Volume, by material and method

### CaBe2Ge2 (P4/nmm)
| source | value | notes |
|---|---|---|
| lab | 16.03 Å³/atom | diffraction |
| LDA | 15.01 Å³/atom | calculated |
| PBEsol | 15.66 Å³/atom | calculated |
| PBE | 16.04 Å³/atom | calculated |

### Cr3B4 (Immm)
| source | value | notes |
|---|---|---|
| lab | 8.20 Å³/atom | diffraction |
| r2SCAN | 8.2 Å³/atom | calculated |
| PBE | 7.97 Å³/atom | calculated |
| HSE06 | 7.709 Å³/atom | calculated |

### K2MnO4 (Pnma)
| source | value | notes |
|---|---|---|
| lab | 16.65 Å³/atom | diffraction |
| r2SCAN | 16.33 Å³/atom | calculated |
| r2SCANh | 16.26 Å³/atom | calculated |
| r2SCAN+U | 16.34 Å³/atom | calculated |

### MnNiSb (F-43m)
| source | value | notes |
|---|---|---|
| lab | 17.23 Å³/atom | diffraction |
| r2SCAN | 18.59 Å³/atom | calculated |

### Mn3Cr2Si3O12 garnet
| source | value | notes |
|---|---|---|
| lab | 10.22 Å³/atom | diffraction |
| r2SCAN+U | 10.22 Å³/atom | calculated |

### C10H7N5O2 (Cc)
| source | value | notes |
|---|---|---|
| lab | 10.81 Å³/atom | 293 K, diffraction |
| r2SCAN+rVV10 | 10.1 Å³/atom | calculated |

### RuSb (Pnma)
| source | value | notes |
|---|---|---|
| lab | 18.15 Å³/atom | diffraction |
| r2SCAN | 18.5 Å³/atom | calculated |
| PET-OMat-S (machine-learned potential) | 18.73 Å³/atom | calculated |
| PBEsol | 18.14 Å³/atom | calculated |

### EuTiO3 (Pm-3m)
| source | value | notes |
|---|---|---|
| lab | 11.91 Å³/atom | diffraction |
| HSE06 | 11.82 Å³/atom | calculated |
| PBE0 | 11.81 Å³/atom | calculated |
| r2SCAN | 11.86 Å³/atom | calculated |